HSE12 gives Ti2TaAl in Fm-3m, cubic a mean density of states in a window of roughly ±0.2 eV centred on EF of 0.738 states/eV per atom and a mean magnitude of the group velocity on the Fermi surface of 4.509 10⁵ m/s.

r²SCAN gives ScCuOS in R-3m, rhombohedral an a of 3.627 Å, a length of lattice vector c of 28.66 Å, a crystallographic density Dx of 4.778 g/cc and a mean nearest-neighbor separation of 2.201 Å.

HISS predicts that AcF2I in P-3m1, trigonal (uniaxially strained by -0.8% along [1-100]) has a calculated VBM–CBM gap of 5.8 eV.

HSE12s gives SnMo4S3Se7 in P3m1, trigonal a calculated VBM–CBM gap of 0.0 eV.

rVV10 predicts that NbMoSe2Te2 in P3m1, trigonal (remark: doubtful: two programs disagree under rVV10) has a magnetic moment per atom of 0.1 μB/atom.

PBEsol gives HfAl2 in Cmmm, orthorhombic a mean density of states in a window of roughly ±0.2 eV centred on EF of 0.325 states/eV per atom, a Hill shear modulus of 82.84 GPa, a VRH-averaged elastic modulus E of 200.0 GPa, a Poisson's ratio (Hill) of 0.207, a polycrystalline longitudinal elastic wave velocity vl of 5.486 km s⁻¹ and an isotropic aggregate VS of 3.335 km s⁻¹.

r²SCAN gives TiTaAu in P4/nmm, tetragonal a phonon-limited basal-plane resistivity at 300 K of 25.62 μΩ-cm, a c-axis resistivity due to electron-phonon scattering at 300 K of 47.41 μΩ-cm, a λ of 0.557 and an average distance an electron travels between collisions at 300 K of 3.852 nm.

r²SCAN gives YTiRuAg in P4mm, tetragonal a mean density of states in a window of roughly ±0.2 eV centred on EF of 0.853 states/eV per atom, a mean magnitude of the group velocity on the Fermi surface of 3.041 10⁵ m/s, a direction-averaged Drude plasma frequency of 3.850 eV, an ωp (basal plane) of 3.959 eV, a direction-averaged resistivity scaling figure of merit (ρ0λ) of 12.06 10⁻¹⁶ Ω m² and an in-plane ρ0 × λ (⊥ c) of 11.47 10⁻¹⁶ Ω m².

LDA+SOC gives WV3N4 in Pmm2, orthorhombic (keeping the WMo3N4 lattice) a mean density of states in a window of roughly ±0.2 eV centred on EF of 0.438 states/eV per atom.

PBEsol predicts that RbAlIn2I6 in R3, rhombohedral has a directional harmonic mean hole mass ⟨1/mh*⟩⁻¹ of 0.912 m₀, an elastic stiffness constant C11 of 16.76 GPa, an elastic stiffness constant C12 of 15.66 GPa, an elastic stiffness constant C13 of 11.09 GPa and an elastic stiffness constant C33 of 12.68 GPa.

r2SCAN+D3(BJ)-ATM gives Cd2Zn5Te7 in R3m, rhombohedral (remark: doubtful: it includes the strain energy of another functional's geometry) a heat of formation of -0.5 eV/atom.

r²SCAN predicts that CaIn2PbIBr5 in P1, triclinic has a cell volume per atom of 38 Å3/atom.

r²SCAN predicts that MnAg2AuS4 in I-42m (-0.5% biaxial strain in the (001) plane) has an a of 5.630 Å, a length of lattice vector c of 10.88 Å, a crystallographic density Dx of 5.739 g/cc, a mean nearest-neighbor separation of 2.308 Å, a smallest first-neighbour distance of manganese of 2.200 Å and a distance from Mn to its farthest first-shell neighbor of 2.200 Å.

r²SCAN predicts that Y3LuO6 in P3m1, trigonal has an electron effective mass of 0.81 m₀.

LDA gives Cs3LiBr4 in Pm-3m (remark: doubtful: the cell and its end members may not have kept one structure) an enthalpy of mixing ΔH_mix from the Fm-3m end members LiBr and CsBr of 161.4 meV per atom.

LDA predicts that delta-Pd2Al3 (P = 4.5 GPa) (remark: without LO-TO splitting) has a top zone-centre optical mode of 363 cm^-1.

PBEsol predicts that YHfPtPd in F-43m, cubic has a mean density of states in a window of roughly ±0.2 eV centred on EF of 0.801 states/eV per atom, a mean magnitude of the group velocity on the Fermi surface of 4.877 10⁵ m/s, a Hill shear modulus of 19.06 GPa, a VRH-averaged elastic modulus E of 54.71 GPa, an elastic stiffness constant C11 of 178.9 GPa and an elastic stiffness constant C12 of 123.2 GPa.

HSE06 predicts that SrCu2O4 in Pmna (on the lattice of CaCu2O4) has a calculated Eg (direct) of 2.503 eV.

Experiment gives unstrained WSi2 (CrSi2 type (C40), P6222) a density of 10.12 g/cm³ (X-ray density). Experiment gives unstrained WSi2 (hexagonal, P6222) a = 4.614, c = 6.414 Å. r²SCAN gives hexagonal WSi2 in P6222 (+0.8% uniaxial strain along [11-20]) a length of lattice vector c of 6.592 Å, a crystallographic density Dx of 9.911 g/cc, a mean nearest-neighbor separation of 2.559 Å, a smallest first-neighbour distance of silicon of 2.551 Å, a distance from Si to its farthest first-shell neighbor of 2.686 Å and a mean lateral strain ε_lat of -0.152 %.

PET-OMAD-S (machine-learned potential) gives NaTlTe2 in P-6m2 a heat of formation of -0.4 eV/atom.

Experimentally, LiAlGe (F-43m) has a volume of 17.81 Å³/atom (293 K, diffraction). LDA predicts that half-Heusler LiAlGe has a cell volume per atom of 17 Å3/atom.

r²SCAN predicts that MgRh2NiC in P4/mmm, tetragonal (-2.4% isotropic strain within the (110) plane) has a mean density of states in a window of roughly ±0.2 eV centred on EF of 0.226 states/eV per atom, a strain energy Es of 16.32 meV per atom and a mean in-plane normal stress in the tension-positive convention of -9.067 GPa.

EV93 gives BaBe2P2 in I4/mmm, tetragonal an electron effective mass of 0.53 m₀.

HSE06 gives TiMoGeSi3 in C2, monoclinic a mean density of states in a window of roughly ±0.2 eV centred on EF of 0.240 states/eV per atom.